DFT results

HSE06+D3(BJ) gives Hf2TiS2Se4 (space group P3m1) (-4.5% biaxial strain in the (0001) plane, other dimensions held) a density of states within about 0.2 eV of the Fermi level of 0.091 states/eV per atom.

PBEsol predicts that B2 YZn (space group Pm3̄m, cubic) has a density of states within about 0.2 eV of the Fermi level of 1.160 states/eV per atom, a mean Fermi velocity of 2.861 10⁵ m/s, a shear modulus (Hill average) of 34.41 GPa, a Young's modulus (Hill average) of 87.91 GPa, an elastic constant C11 of 94.87 GPa and an elastic constant C12 of 51.28 GPa. As measured, it has a C11 of 99.7 GPa (single crystal, single-crystal measurement) and a C12 of 46.5 GPa (single crystal, single-crystal measurement).

HSE06 gives La₂CoSn (space group R3m, rhombohedral) a density of states within about 0.2 eV of the Fermi level of 0.849 states/eV per atom and a mean Fermi velocity of 2.271 10⁵ m/s.

PBEsol predicts that BaSrAg₄Ge₂Si₂ (space group Amm2, orthorhombic) (+3% (001) biaxial strain) has a density of states within about 0.2 eV of the Fermi level of 0.348 states/eV per atom and a mean in-plane stress, positive in tension of 2.953 GPa.

LDA predicts that V₃NbC₂N₂ (space group Pmm2, orthorhombic) has a density of states within about 0.2 eV of the Fermi level of 0.706 states/eV per atom and a largest spin moment on one atom of 0.001 μB.

BEEF-vdW predicts that SnTiTe₄ (space group P2/m, monoclinic) (under 1.5 GPa pressure) has a density of states within about 0.2 eV of the Fermi level of 0.547 states/eV per atom.

PBEsol gives VGaRu₂ (space group P4/mmm, tetragonal) a density of states within about 0.2 eV of the Fermi level of 0.442 states/eV per atom, a mean Fermi velocity of 3.551 10⁵ m/s, a shear modulus (Hill average) of 107.9 GPa, a Young's modulus (Hill average) of 284.3 GPa, an elastic constant C11 of 373.6 GPa and an elastic constant C12 of 215.0 GPa.

MS-PBEl gives LaIr3Pt2 (space group P6/mmm) a density of states within about 0.2 eV of the Fermi level of 0.800 states/eV per atom.